First-principles data

At the LAK level, Al2 As1 B1 N4 (#6) shows an electron effective mass m* of 0.91 mₑ.
According to MACE-MPA-0+D3(BJ) (machine-learned potential), MgH4ZnO4 (P2/m) (+2.4% biaxial strain in the (100) plane) has a strain energy per atom of 5.443 meV/atom and an average in-plane normal stress (+ tensile, − compressive) of 4.320 GPa.
According to BLYP, Mg1 Pb1 S1 Se1 (#160) has a computed electronic band gap of 1.8 eV.
At the MACE-MPA-0 (machine-learned potential) level, ScInSnSiO7 (P1) shows a mean atomic volume of 13 Å^3/atom.
At the DFT-PBEsol level, Au1 Cd3 (#221) shows a mean atomic volume of 19 Å^3/atom. Experiment gives Au1 Cd3 (P63cm) a volume of 20.38 Å³/atom (diffraction).
At the HSE06@PBE level, HfZr2SnS8 (I-4) shows a computed direct gap E<sub>g</sub>,dir of 2.246 eV.
According to DFT-PBE, LiMnO<sub>2</sub> (lithium manganese(III) oxide) (#2) (-1.5% isotropic strain within the (001) plane) has a net magnetization of 0.0 μB/atom.
According to DFT-PBE, Hf3 N4 Zr1 (#65) has a near-Fermi-level density of states (DOS, window half-width ≈ 0.2 eV) of 0.319 states/eV per atom.